DFT results

beta′-ZnAg (Pm-3m, #221), under uniaxial strain of +0.75% in the [110] direction by GGA-PBEsol -> density of states within about 0.2 eV of the Fermi energy 0.242 states/eV per atom, mean Fermi velocity ⟨v_F⟩ 14.19 10⁵ m/s
monoclinic V₃Nb₃S₈ (Pm, #6), -1.2% isotropic strain within the (100) plane by GGA-PBEsol -> a-axis length 9.302 Å, b-axis lattice constant 3.236 Å, cell length c 9.168 Å, mass per unit volume 4.747 g cm⁻³, avg. NN distance r_NN 2.373 Å, distance from sulfur to the closest atom in its first coordination shell 2.340 Å
Al (Fm-3m) by LAK -> bulk modulus B_0 96 GPa; vs experiment: bulk modulus = 70 GPa (approximate)
Mo3Ni5B2 (P4/mbm) by GGA-PBE -> V/N 11 A^3/atom
beta-Ge₃N₄ (P6₃/m, #176) by HSE06@PBE -> computed direct band gap 3.138 eV
orthorhombic VHfO₄ (Cmmm, #65) by r²SCAN -> total magnetic moment per atom 0.2 Bohr magnetons per atom
sellaite (MgF₂), under uniaxial strain of +1.6% in the [110] direction by GGA-PBE -> hole effective mass (harmonic mean over directions) 3.115 m_0, E_strain 1.235 meV per atom, tension-positive uniaxial stress 2.681 GPa
WC-type NbN, ε_biax = +2.25% in the (0001) plane, all other strains zero by rev-vdW-DF2 -> computed band-gap energy 0.0 eV; vs experiment: unstrained NbN (δ, cubic, Fm-3m): band gap = 0 eV (a metal, no gap)
As (C2/m) by DFT-LDA -> V/N 19 A^3/atom; vs experiment: As (R-3m): volume = 21.53 Å³/atom (diffraction)
trigonal ordered MgS₀.₈₇₅Se₀.₁₂₅ (P3m1, #156), under uniaxial strain of -0.5% in the [1-100] direction by HSE06@PBE -> computed band-gap energy 3.5 eV
AlMn₂B₂ MAB phase by DFT-LDA -> density of states within about 0.2 eV of the Fermi energy 0.620 states/eV per atom, spin polarization around the Fermi energy 24.99 %, highest spin moment of any atom 0.375 μ_B; vs experiment: ordered moment = 0.71 μB (for Mn, 1.6 K, neutron powder diffraction)
SiGe (P-3m1), +4.5% biaxial strain in the (0001) plane by Tersoff (force field) -> lowest zone-centre optic mode frequency (negative when imaginary) 56.03 cm⁻¹
cubic ordered Sn₀.₅Ge₀.₅O₂ (F-43m, #216) by r²SCAN (remark: doubtful) -> hole effective mass (harmonic mean over directions) 2.669 m_0
Ni2In-type MnCoSi (P63/mmc), on the lattice of MnCoGe by SCAN -> density of states within about 0.2 eV of the Fermi energy 0.564 states/eV per atom, spin polarization around the Fermi energy -9.14 %, highest spin moment of any atom 3.425 μ_B; vs experiment: unstrained MnCoSi (Pnma): ordered moment = 2.6 μB (for Mn, 4.2 K, neutron diffraction)
monoclinic FeMnLi₂O₄ (P2, #3), -0.5% isotropic strain within the (001) plane by PET-OMat-S (machine-learned potential) -> V/N 9 A^3/atom
orthorhombic CuSbTe₂ (Pnma, #62) by PBE+D3(BJ) -> E_f 0.0 eV/atom
triclinic NiKRb₂F₆ (P-1, #2) by r²SCAN -> total magnetic moment per atom 0.3 Bohr magnetons per atom
monoclinic AuLiSe₂ (C2/c, #15) by GGA-PBE -> mass per unit volume 6.928 g cm⁻³, avg. NN distance r_NN 2.541 Å, a-axis length 12.44 Å, b-axis lattice constant 4.259 Å, cell length c 6.778 Å, β (conventional cell) 105.0 deg
orthorhombic AgLiH₂ (Pmn2₁, #31) by GGA-PBEsol -> bulk modulus B_0 50 GPa
trigonal CdZn₂Ca₃S₃Se₃ (P31m, #157) by PET-OMAD-S (machine-learned potential) -> lowest zone-centre optic mode frequency (negative when imaginary) 43.28 cm⁻¹
Pt₃S₃Te₂Se, isolated sheet by DFT-LDA (remark: doubtful) -> valence band maximum below the vacuum level 5.2 eV
hexagonal MoNbSe₄ (P-6m2, #187), -3.6% isotropic strain within the (0001) plane by GFN1-xTB (tight binding) (remark: doubtful: it relaxed to a cell whose proportions differ from the given one's by over 8%) -> density of states within about 0.2 eV of the Fermi energy 0.798 states/eV per atom, E_strain 20.95 meV per atom, mean in-plane stress σ_∥ (positive = tensile) -5.206 GPa
moganite (SiO₂), uniaxial ε_[001] = +2%, ε_⊥ = 0 by r²SCAN -> E_strain 0.532 meV per atom, tension-positive uniaxial stress 1.103 GPa
trigonal Al₃AgNi (P3m1, #156), ε_biax = +3.6% in the (0001) plane, all other strains zero by GGA-PBE -> avg. NN distance r_NN 2.494 Å, distance from aluminum to the closest atom in its first coordination shell 2.373 Å, maximum distance from Al to its first-shell neighbors 3.023 Å